{"compound": "C5FeS5", "space_group": "#15", "method": "rVV10", "remark": "without LO-TO splitting", "highest optical phonon frequency at Γ [1/cm]": 1370}
{"compound": "ordered Ba0.25Sr0.75HfO3", "space_group": "#38", "method": "MN12-SX", "calculated minimum direct band gap [eV]": 5.646}
{"compound": "ordered PdTe0.5Se0.5S", "space_group": "#1", "system": "P1 order with 44% unlike pairs", "method": "HSE06", "remark": "doubtful: it includes the strain energy of another functional's geometry", "relative energy E_rel (reference: P21 ordering) [meV/atom]": 3.811}
{"compound": "Sn3Cl2Br4", "space_group": "#164", "method": "HSE06+BSE", "589 nm reflectivity [%]": 19.67, "n(589 nm)": 2.594}
{"compound": "phenacite-type Ge3N4", "system": "+2.4% shear strain between [1-100] and [11-20]", "method": "HSE06", "average electron effective mass [m₀]": 0.27}
{"compound": "ZrPtSSe3", "space_group": "Pm", "method": "HSE06+D3", "calculated minimum direct band gap [eV]": 1.230, "shear modulus (VRH average) [GPa]": 19.80, "aggregate Young's modulus Y (VRH) [GPa]": 49.18, "VRH Poisson's ratio": 0.242}
{"compound": "WIrO4", "space_group": "Cmmm", "system": "-1% biaxial strain in the (100) plane", "method": "r2SCAN", "cell volume per atom [A^3/atom]": 11.0}
{"compound": "RuPtCu2Al2", "space_group": "#42", "method": "TM", "remark": "doubtful: it includes the strain energy of another functional's geometry", "heat of formation [eV per atom]": -0.07}
{"compound": "V6Al2C", "space_group": "Immm", "method": "r2SCAN", "density of states within about 0.2 eV of the Fermi energy [states/eV per atom]": 0.605}
{"compound": "CH4N2O", "space_group": "#14", "method": "r²SCAN+D3(BJ)", "calculated band gap [eV]": 5.22}
{"compound": "Ta2SnS4Se2", "space_group": "#156", "method": "r²SCAN+D3(BJ)", "lattice parameter a [Å]": 3.443, "unit-cell edge length c [Å]": 19.19, "D_calc [g/cm^3]": 6.461, "avg. NN distance rNN [Å]": 2.554, "smallest first-neighbour distance of selenium [Å]": 2.663, "longest Se bond length in the first coordination shell [Å]": 2.668}
{"compound": "Ba3Ga2Ge2", "space_group": "Immm", "system": "+1.2% biaxial strain in the (001) plane", "method": "MACE-MPA-0 (machine-learned potential)", "strain energy [meV/atom]": 1.830, "⟨σ∥⟩ (tension positive) [GPa]": 0.767}
{"compound": "Cd2Hg3Te5", "space_group": "I-4m2", "method": "optB88-vdW", "remark": "doubtful: it includes the strain energy of another functional's geometry", "heat of formation [eV per atom]": -0.18}
{"compound": "Ca2Ag", "space_group": "#139", "method": "r²SCAN-L", "remark": "doubtful: it includes the strain energy of another functional's geometry", "relative energy E_rel (reference: I4/mcm structure) [meV/atom]": 21.80}
{"compound": "ZnGeO3", "space_group": "#155", "system": "on the lattice of NiGeO3", "method": "PBEsol", "bulk modulus K [GPa]": 236}
{"compound": "Zr4Co4AlGa", "space_group": "C2/m", "method": "r2SCAN", "heat of formation [eV per atom]": -0.41}
{"compound": "Li5Ir6Al", "space_group": "Immm", "method": "HSE06", "calculated band gap [eV]": 0.00}
{"compound": "FeTi2Si2", "space_group": "#127", "system": "+1.5% biaxial strain in the (100) plane, other dimensions held", "method": "PBEsol", "remark": "doubtful", "strain energy [meV/atom]": 6.461}
{"compound": "NiAg2Sn4", "space_group": "#12", "method": "PET-OMat-S (machine-learned potential)", "cell volume per atom [A^3/atom]": 22.0}
{"compound": "BaAg2SnSe3Te", "space_group": "#1", "system": "-2% biaxial strain in the (001) plane", "method": "r2SCAN", "lattice parameter a [Å]": 6.601, "unit-cell edge length b [Å]": 6.628, "unit-cell edge length c [Å]": 6.900, "D_calc [g/cm^3]": 5.912, "avg. NN distance rNN [Å]": 2.671, "smallest first-neighbour distance of tellurium [Å]": 2.674}
{"compound": "PtNi2CuRu4", "space_group": "P4mm", "method": "PBEsol", "heat of formation [eV per atom]": 0.20}
{"compound": "Ba6SiGeO2", "space_group": "I-42m", "system": "+1.5% uniaxial strain along [110]", "method": "HSE12s", "calculated band gap [eV]": 0.24}
{"compound": "Pd5Ag", "space_group": "#12", "method": "r²SCAN-L", "density of states within about 0.2 eV of the Fermi energy [states/eV per atom]": 1.681}
{"compound": "Fe4Pt", "space_group": "#87", "system": "spins up-up-down", "method": "AM05", "max. atomic spin moment ms [Bohr magnetons]": 2.539, "ΔE vs. the FM-start solution [meV per Fe atom]": 250.3}
{"compound": "Pb2HgSnTeSe3", "space_group": "#6", "system": "at 3 GPa", "method": "SCAN", "calculated band gap [eV]": 0.00}
{"compound": "C22H18N4O6S2", "space_group": "#14", "method": "r²SCAN+D3(BJ)", "cell volume per atom [A^3/atom]": 9.7, "experimental value": "volume = 9.99 Å³/atom (123 K, diffraction)"}
{"compound": "Hf2Ni3CuAl2", "space_group": "#156", "method": "LDA", "density of states within about 0.2 eV of the Fermi energy [states/eV per atom]": 0.460}
{"compound": "Ru4CoIr7", "space_group": "#5", "system": "-3.6% uniaxial strain along [010], other dimensions held", "method": "OFR2", "density of states within about 0.4 eV of the Fermi energy [states/eV per atom]": 0.947}
{"compound": "LaNiO2", "space_group": "P4/mmm", "method": "AM05+U", "remark": "doubtful", "total magnetic moment per atom [Bohr magnetons per atom]": 0.00}
{"compound": "Nb2Pd3Ag", "space_group": "#99", "method": "HSE06", "density of states within about 0.2 eV of the Fermi energy [states/eV per atom]": 0.361}
{"compound": "TaNiB", "space_group": "#63", "system": "at 4 GPa", "method": "MACE-MPA-0 (machine-learned potential)", "cell volume per atom [A^3/atom]": 11.0}
{"compound": "BaIrGeO6", "space_group": "#149", "method": "LDA", "total magnetic moment per atom [Bohr magnetons per atom]": 0.00}